First-principles data

formula & symmetry & case & experimental value & functional & remark & result \\
\hline
TiTaAlC & P$\bar{6}$m2, No. 187 & at p = 8 GPa & - & DFT (PBE) & - & D(E) averaged from about 0.2 eV below to about 0.2 eV above E$_{F}$ 0.323 states/eV per atom \\
Li18Pb5Si3 & P3m1 & - & - & r2SCAN meta-GGA & doubtful: it includes the strain energy of another functional's geometry & ΔH$_{f}$ -0.28 eV per atom \\
Na4CuVO5 & Cmcm & - & - & PBE+U & - & lattice parameter along the a axis 9.634 Å; b 5.798 Å; cell parameter along the c axis 10.27 Å \\
zinc monoselenide & F$\bar{4}$3m, No. 216 & in the unit cell of ZnS & unstrained ZnSe (zincblende, F-43m): static permittivity = 9.2 & DFT (PBEsol) & - & low-frequency dielectric constant 8.8 \\
GaSnSbS$_{4}$ & - & isolated sheet & - & AM05 & doubtful & ionisation energy 5.14 eV \\
α-cuprous tetrachloroaluminate & - & shear strain of +3% between the [001] and [110] directions & - & DFT (PBEsol) & - & electron band mass 0.40 m_0 \\
gallium monophosphide & R$\bar{3}$m, No. 166 & +2.4% isotropic strain within the (0001) plane & - & MACE-MPA-0 (machine-learned potential) & - & E$_{strained}$ − E$_{unstrained}$ 12.22 meV/atom; direction-averaged in-plane stress σ$_{ip}$ (positive for tension) 3.596 GPa \\
ordered In$_{0.5}$Ga$_{0.5}$Se & R3m, No. 160 & - & - & PBEsol+D3 & - & ΔH$_{f}$ -0.51 eV per atom \\
rock-salt carborundum & Fm$\bar{3}$m, No. 225 & - & - & r2SCAN+rVV10 & - & D(E) averaged from about 0.2 eV below to about 0.2 eV above E$_{F}$ 0.128 states/eV per atom \\
ScGaN2 & R-3m & - & - & DFT (PBE) & without LO-TO splitting & highest-frequency Γ mode without LO–TO splitting 622 cm^-1 \\
AlVC2 & P3m1 & - & - & PET-OMAD-S (machine-learned potential) & - & mean atomic volume 10.4 Å³ per atom \\
Y2Hf2O7 & Fd-3m & on the lattice of Y2Ru2O7 & - & DFT-LDA & - & ⟨d$_{NN}$⟩ 2.044 Å; average distance from the Hf site to its 6 nearest neighbors 2.000 Å \\
W$_{4}$GaS$_{8}$ & F$\bar{4}$3m, No. 216 & under biaxial strain of +1.5% in the (001) plane, other dimensions fixed & - & GFN1-xTB (tight binding) & doubtful: the average over energy may be far from the value at the Fermi level itself, and can even change the other way & D(E) averaged from about 0.4 eV below to about 0.4 eV above E$_{F}$ 0.361 states/eV per atom \\
boron monophosphide & P$\bar{6}$m2, No. 187 & - & BP (F-43m): smallest direct gap = 4.25 eV (film, photo- and electroreflectance) & HSE06 hybrid DFT & - & calculated E$_{g}$ (direct) 1.246 eV \\
RuMoSi$_{4}$ & P4/mmm, No. 123 & - & - & DFT (PBEsol) & - & density ρ 5.771 g cm⁻³; ⟨d$_{NN}$⟩ 2.474 Å; lattice parameter along the a axis 3.528 Å; cell parameter along the c axis 7.152 Å; average distance from the Mo site to its 8 nearest neighbors 2.570 Å \\
H₄Li₄O₁₀SSe & P1, No. 1 & +0.5% [100] uniaxial strain & - & DFT (PBEsol) & - & maximum first-shell bond length around lithium 1.990 Å; ⟨ε$_{⊥}$⟩ -0.127 % \\
scheelite cerium(IV) germanate & - & - & a = 5.05, c = 11.17 Å (scheelite type) & DFT (PBEsol) & - & density ρ 6.423 g cm⁻³; ⟨d$_{NN}$⟩ 1.868 Å; lattice parameter along the a axis 5.068 Å; cell parameter along the c axis 11.14 Å; average distance from the Ge site to its 6 nearest neighbors 2.137 Å \\
Ga$_{2}$AlB$_{3}$N$_{6}$ & Amm2, No. 38 & at p = 1.5 GPa & - & PBE+D3(BJ) & - & lattice parameter along the a axis 6.330 Å; b 2.771 Å; cell parameter along the c axis 15.17 Å; density ρ 3.532 g cm⁻³; ⟨d$_{NN}$⟩ 1.565 Å; shortest Al–X distance (X in the first shell) 1.702 Å \\
FeCo$_{3}$Ni & Cm, No. 8 & - & - & EAM (force field) & - & VRH shear modulus G 57.93 GPa; VRH Young's modulus 155.7 GPa; Hill-averaged Poisson ratio 0.344; polycrystalline longitudinal elastic wave velocity v$_{l}$ 5.294 km/s; polycrystalline shear wave velocity 2.584 km/s; θ$_{D}$ from the mean sound velocity 386.8 K \\
copper indium oxide & P4mm, No. 99 & in the unit cell of CuGaO$_{2}$ & - & PBE+D3(BJ) & - & calculated energy gap 0.00 eV \\
BaSrNb2O6 & Fm-3m & -1.5% biaxial strain in the (001) plane & - & DFT (PBE) & - & D(E) averaged from about 0.2 eV below to about 0.2 eV above E$_{F}$ 0.242 states/eV per atom; E$_{strained}$ − E$_{unstrained}$ 7.917 meV/atom; direction-averaged in-plane stress σ$_{ip}$ (positive for tension) -6.133 GPa \\
Ga3AlS6 & Cm & - & - & PBE+D3(BJ) & - & calculated E$_{g}$ (direct) 1.143 eV \\
V$_{2}$WC$_{3}$ & I4/mmm, No. 139 & - & - & MACE-MPA-0 (machine-learned potential) & - & lowest zone-center optical phonon frequency (negative if imaginary) 106.1 cm^-1 \\
B$_{2}$CS & R3m, No. 160 & at p = 1.5 GPa & - & HSE06@PBE & - & calculated E$_{g}$ (direct) 4.059 eV \\
AgAlPt₃O₈ & R3m & +2% (0001) biaxial strain, out-of-plane dimension fixed & - & DFT (PBE) & doubtful & electron band mass 1.25 m_0 \\
MgAg$_{2}$In & Fm$\bar{3}$m, No. 225 & -1.5% axial strain in the [111] direction & - & PBE+D3 & - & mean atomic volume 19.2 Å³ per atom \\
Co$_{3}$Cu & Pmmm, No. 47 & - & - & PW91 & doubtful: it includes the strain energy of another functional's geometry & ΔH$_{f}$ 0.12 eV per atom \\
Ta3Nb3C2N4 & Cm & -1% biaxial strain in the (001) plane & - & r2SCAN meta-GGA & - & D(E) averaged from about 0.4 eV below to about 0.4 eV above E$_{F}$ 0.319 states/eV per atom \\
MgZn$_{5}$Te$_{6}$ & R3, No. 146 & - & - & MACE-MPA-0 (machine-learned potential) & - & lowest zone-center optical phonon frequency (negative if imaginary) 41.38 cm^-1 \\
zinc-blende copper monochloride & - & - & volume = 19.90 Å³/atom (diffraction) & MACE-MPA-0 (machine-learned potential) & - & mean atomic volume 20.0 Å³ per atom \\
ordered NaBr$_{0.25}$Cl$_{0.75}$ & Pm$\bar{3}$m, No. 221 & +4.5% isotropic strain within the (001) plane & - & DFT (PBEsol) & - & E$_{strained}$ − E$_{unstrained}$ 12.65 meV/atom; direction-averaged in-plane stress σ$_{ip}$ (positive for tension) 1.954 GPa \\
CrVBi$_{2}$ & P$\bar{3}$m1, No. 164 & +1.6% isotropic strain within the (0001) plane & - & WC & - & calculated energy gap 0.00 eV \\